Crystal	Symmetry	System	observed	Theory	Remark	Result
B20 PtAl	P213	Mg substituting for Al, 25% Mg	-	SCAN+rVV10	-	mean density of states in a window of roughly ±0.4 eV centred on EF 0.356 states/eV per atom
Nb1 O4 Ru1 (100)	P-42_1m, no. 113	9.6 Å slab	-	hybrid DFT (HSE06)	-	surface energy 1.08 J/m²
Ba8 La1 O10 Y1	P4, no. 75	-	-	SOGGA	doubtful: it includes the strain energy of another functional's geometry	ΔEf -2.67 eV/atom
Mo1 Nb1 S8 V2	Imm2, no. 44	Ti substituting for vanadium (Ti_V), substituted fraction x = 1/4	-	PET-OMat-S (machine-learned potential)	doubtful: it includes the strain energy of another functional's geometry	substitution energy -0.64 eV
Nb1 O6 Sn1 Ta1 (010)	Cm, no. 8	7.7 Å slab	-	DFT (r2SCAN)	-	calculated direct band gap 2.854 eV
Al4Hf2ZrC6	R3m	Si substituting for C (site 2 of 6), 1 in 24	-	optB88-vdW	-	mean density of states in a window of roughly ±0.4 eV centred on EF 0.133 states/eV per atom
Ru1 Zn1 Zr2	P4/mmm, no. 123	Os substituting for Ru (Os_Ru), substituted fraction x = 1/8	-	hybrid DFT (HSE06)	-	mean density of states in a window of roughly ±0.4 eV centred on EF 0.301 states/eV per atom
wurtzite ZnO	P63mc	Co substituting for Zn, 1 in 24	-	DFT (r2SCAN)	-	cell length a 3.235 Å; c-axis length 5.211 Å; average bond length at the dopant site (4 nearest neighbors) 1.977 Å; per-atom volume change ΔV/V0 0.007 %
Rh1 Sm1	Pm-3m, no. 221	-	-	DFT (r2SCAN)	-	mean density of states in a window of roughly ±0.4 eV centred on EF 2.333 states/eV per atom; spin polarization P close to the Fermi level 77.36 %; Hill-averaged shear modulus GH 19.97 GPa; Hill-averaged Young's modulus 55.53 GPa; elastic constant C11 97.74 GPa; elastic constant C12 77.84 GPa
Al3 Ga3 P5 Sb1	Cm, no. 8	Mg substituting for Al (Mg_Al) (site 1 of 3), substituted fraction x = 1/9	-	hybrid DFT (HSE06)	-	calculated widest band gap in the vicinity of the Fermi level 1.051 eV; calculated HOMO-LUMO energy gap ΔEHL 0.000 eV
GaAlAsSb	Cm	(010) surface, 13.3 Å film	-	HSE03	-	calculated energy gap 0.00 eV
Hg2 Mg1 S1 Se2	Cmc2_1, no. 36	-	-	DFT (PBEsol)	-	compression modulus 52 GPa
Ba2 Cu1 Pt1 Zn6 (11-20)	R-3m, no. 166	9.9 Å slab	-	DFT (PBEsol)	-	mean density of states in a window of roughly ±0.2 eV centred on EF 0.493 states/eV per atom
ordered Ga0.125Al0.875As	Amm2, no. 38	-	-	DFT (r2SCAN)	-	cell length a 4.017 Å; b-axis lattice constant 16.06 Å; c-axis length 11.35 Å
F1 O1 V1	P4_12_12, no. 92	-	-	r2SCAN+D3(BJ)	-	cell volume per atom 10.8 Å³ per atom
F6 Mg1 Sr1 Zn1	P312, no. 149	-	-	DFT (r2SCAN)	doubtful	hole effective mass (harmonic mean over directions) 5.129 m0
MgLa2PtO6	P21/c	-	-	MACE-MPA-0 (machine-learned potential)	-	frequency of the lowest Γ-point optical mode (negative values denote imaginary frequencies) 74.25 cm⁻¹
Ag1 Au11 Nb4	Amm2, no. 38	middle dopant–dopant configuration	-	hybrid DFT (HSE06)	doubtful: it includes the strain energy of another functional's geometry	pair interaction energy (negative = attractive) -0.003 eV
Al2 Ga3 In1 N6	P3m1, no. 156	Hg substituting for Ga (Hg_Ga) (site 1 of 3), substituted fraction x = 1/12	-	DFT (LDA)	doubtful: it includes the strain energy of another functional's geometry	substitution energy 4.70 eV
In8 Zn1	I4/mmm, no. 139	-	-	DFT (PBEsol)	doubtful	mean density of states in a window of roughly ±0.2 eV centred on EF 0.407 states/eV per atom
ordered RbCl0.8I0.2	C2/m, no. 12	-	-	hybrid DFT (HSE06)	-	minimum nearest-neighbour distance 3.291 Å
Cu3 In1 Sn4 Sr2	C222, no. 21	Y substituting for Sr (Y_Sr), substituted fraction x = 1/6	-	hybrid DFT (HSE06)	-	mean density of states in a window of roughly ±0.4 eV centred on EF 0.226 states/eV per atom
ordered Mg0.75Zn0.25Cu2	Cm, no. 8	neutral Cu vacancy defect (Vac_Cu) (site 5 of 6), 36 atoms per supercell	-	DFT (r2SCAN)	-	average outward displacement of the defect's nearest neighbors -0.054 Å; maximum atomic displacement in the host lattice 0.107 Å
IrCo14Pt	P4/mmm	-	-	PBEsol+DMFT	-	largest lasting magnetic moment of any d shell in the paramagnetic regime 0.810 μ_B; largest equal-time local magnetic moment of any d shell 1.627 μ_B
MgHgS2	I-42d	neutral Mg vacancy, 40-atom cell	-	r2SCAN+D3(BJ)	-	net magnetic moment of the simulation cell (spin only) 1.914 μ_B; largest local spin magnetic moment μ_spin 0.222 μ_B
Hf1 S8 Sn3	Pm, no. 6	Sb substituting for Sn (Sb_Sn) (site 2 of 3), substituted fraction x = 1/6	-	DFT (LDA)	doubtful: it includes the strain energy of another functional's geometry	substitution energy 0.50 eV
Si3 Yb5 (10-11)	P6_3/mcm, no. 193	7.1 Å slab	-	hybrid DFT (HSE06)	doubtful: it includes the strain energy of another functional's geometry	surface energy 0.84 J/m²
Au1 Bi1	-	slab model of the (001) surface, about 12 Å thick, with silver in place of the outermost gold	-	HSE12s+SOC	-	vacuum work function 4.31 eV
ordered W0.25Mo0.75Ru (11-20)	P-6m2, no. 187	5.5 Å slab	-	DFT (r2SCAN)	-	surface energy 2.84 J/m²
Cu1 K5 Sb2	R-3m, no. 166	-	-	DFT (r2SCAN)	-	calculated direct band gap 1.416 eV
CdZnSSe	Pmm2	-	Cd0.5Zn0.5S0.5Se0.5 (wurtzite, P63mc): band gap 2.43 eV (film, 300 K, optical transmission)	HISS	-	calculated widest band gap in the vicinity of the Fermi level 2.483 eV; calculated HOMO-LUMO energy gap ΔEHL 2.483 eV
Pd1 Pt1 Sn4	P4/mmm, no. 123	neutral Pd self-interstitial (Pd_i), 24 atoms per supercell, pure elements as reference	-	rev-vdW-DF2	doubtful: it includes the strain energy of another functional's geometry	E_f 0.93 eV